DFT results

Hg<sub>2</sub>GeS<sub>4</sub> (P-42m), temperature: 300 by Boltzmann equation in PET-MAD, on a structure that the potential relaxed and DFT didn't => share of the lattice thermal conductivity that is tunnelling between modes at 300 K by the Boltzmann equation in a learned potential 7 %, share of the heat-carrying phonons' scattering that is by four-phonon collisions at 300 K by the Boltzmann equation in a learned potential 20 %, free path beyond which half of the heat is carried at 300 K by the Boltzmann equation in a learned potential 40.8 nm
Zn<sub>2</sub>TeI<sub>2</sub> (R-3m) by HSE06+D3 => calculated band gap 0.42 eV
RuP<sub>3</sub> (Pnma) by DFT (r2SCAN) => energy of formation -0.49 eV/atom
Pt<sub>2</sub>TiSc (Fm-3m) by DFT (r2SCAN) => volume 16.7 Å³/atom
TaLiOF<sub>4</sub> (I-4) by DFT (r2SCAN) => net moment 0.00 μB/atom
MoO<sub>2</sub>Br<sub>2</sub> (Cc) by r²SCAN+D4 => density 4.21 g/cm³, energy above competing phases -38 meV/atom
IrCaK<sub>3</sub>H<sub>6</sub> (P312) by DFT (r2SCAN) => volume 28.4 Å³/atom
AgCs<sub>2</sub>PS<sub>4</sub> (C2) by r²SCAN+rVV10 => density 3.63 g/cm³, energy above competing phases 32 meV/atom, cohesive energy 3.47 eV/atom
TiSiAs (P4/nmm) by DFT-PBEsol => phonon-limited resistivity at 300 K 19.5 μΩ cm
Nb<sub>2</sub>NaO<sub>4</sub>Br<sub>3</sub> (Cmm2), gap: HSE06, wavelength: 589, thickness: 500 by an independent-particle absorption spectrum (r²SCAN+rVV10, shifted to HSE06's gap) => calculated height of the onset of absorption above the band gap 0.97 eV, spread of the onset of absorption between polarisations 0.11 eV, absorption coefficient at 589 nm 0.07 per μm, limiting solar efficiency of a film 500 nm thick 8.6 %, refractive index at 589 nm 2.20, birefringence at 589 nm 0.446
InY<sub>2</sub>H<sub>2</sub> (I4/mmm) by DFT (r2SCAN) => energy above competing phases -40 meV/atom, states at Fermi level 0.25 per eV per atom
MnZnF<sub>4</sub> (P-4m2) by r²SCAN+U => net moment 0.00 μB/atom
ULi<sub>4</sub>O<sub>5</sub> (I4/m) by hybrid DFT (HSE06) => energy of formation -2.65 eV/atom; vs measured: formation enthalpy -2639.4 kJ/mol (298.15 K, solution calorimetry)
1T-Sc<sub>2</sub>CCl<sub>2</sub> (P-3m1) by r²SCAN+rVV10 => density-of-states mass of the electrons 2.00 mₑ, electron mass in the lightest direction 0.44 mₑ, electron mass in the heaviest direction 3.14 mₑ, electrons' distance to the next band at their edge 3.11 eV, density-of-states mass of the holes 4.07 mₑ, hole mass in the lightest direction 1.29 mₑ
GaIrCa (Pnma), wavelength: 633, thickness: 10 by DFT-PBE => chroma C* 5, share of sunlight that a flat surface absorbs 40 %, share of daylight that a film 10 nm thick passes 21 %, width of the hyperbolic range of photon energy 0.00 eV
CuK<sub>2</sub>RbSi<sub>4</sub> (Ama2) by DFT (r2SCAN) => frequency of the strongest Raman line 491 cm⁻¹, scattering efficiency of the strongest Raman line above 50 cm⁻¹ 2290.8 10⁻⁹ per cm and steradian, scattering efficiency of all the Raman lines above 50 cm⁻¹, longitudinal ones aside 6025.6 10⁻⁹ per cm and steradian, share of the strongest Raman line in the area of all above 50 cm⁻¹, longitudinal ones aside 38 %, highest vibration at Γ, without the longitudinal shift 491 cm⁻¹
PbFCl-type BaIF by hybrid DFT (HSE06) => calculated band gap 5.06 eV
cubic Laves phase W<sub>2</sub>Hf by DFT (r2SCAN) => volume 18.2 Å³/atom; vs measured: volume 18.28 Å³/atom (diffraction)
Cu<sub>2</sub>PtNiSr<sub>4</sub> (P-6m2) by linear response in r²SCAN => electron-phonon coupling λ in r2SCAN 0.19
UO<sub>6</sub>S (P4<sub>2</sub>/m) by DFT (r2SCAN) => energy of formation -2.33 eV/atom; vs measured: UO6S (phase not stated): formation enthalpy -1845.1 kJ/mol (298.15 K)
AuLa (Pnma) by DFT-PBEsol => resistivity at 300 K of a square wire 8 nm wide 79.3 μΩ cm
AlPtGe (F-43m) by DFT-PBEsol => volume 17.3 Å³/atom
Ba<sub>2</sub>TlTeO<sub>6</sub> (R-3) by r²SCAN, for the best-conducting or the mean polarisation => photon energy at which transitions between bands give an ε2 of 1 for the best-conducting or the mean polarisation 1.99 eV, energy of the lowest plasmon for the best-conducting or the mean polarisation 1.23 eV
Ag3IrTa2S6 (R-3m) by r²SCAN+rVV10 => energy of formation -0.70 eV/atom
MoGa<sub>2</sub>O<sub>6</sub> (P321) by r²SCAN+U => shear modulus 81 GPa, Young's modulus 215 GPa
WNbTlO<sub>6</sub> (Imma) by hybrid DFT (HSE06) => calculated band gap 4.16 eV
Sr<sub>4</sub>GeS<sub>5</sub> (P2<sub>1</sub>/m) by DFT (r2SCAN) => net moment 0.00 μB/atom
RaMg2Sb2 (P-3m1) by r²SCAN+rVV10 => net moment 0.00 μB/atom
AcScO3 (R-3c) by DFT (r2SCAN) => energy of formation -3.82 eV/atom
Co<sub>4</sub>LaB<sub>4</sub> (P4<sub>2</sub>/n) by DFT (r2SCAN) => volume 10.5 Å³/atom
Mg<sub>2</sub>Cu<sub>2</sub>Se<sub>3</sub> (R-3m), temperature: 300, bands: hse06, carriers: holes, doping: 19 by AMSET (r²SCAN's bands fitted to HSE06's, with spin-orbit coupling) => mobility of holes at 300 K by AMSET 15 cm²/(V s), mobility of holes at 300 K by AMSET along the second-best axis 20 cm²/(V s), share of polar phonons in the pure crystal's scattering of holes at 300 K 98 %, rate at which polar phonons scatter holes in the pure crystal at 300 K 102.2 per ps, mobility with 10¹⁹ holes per cm³ at 300 K by AMSET 22 cm²/(V s), conductivity with 10¹⁹ holes per cm³ at 300 K by AMSET 35 S/cm
AuPdLi<sub>2</sub> (Fm-3m) by DFT (r2SCAN) => density 9.67 g/cm³, energy above competing phases 13 meV/atom, cohesive energy 3.15 eV/atom, states at Fermi level 0.22 per eV per atom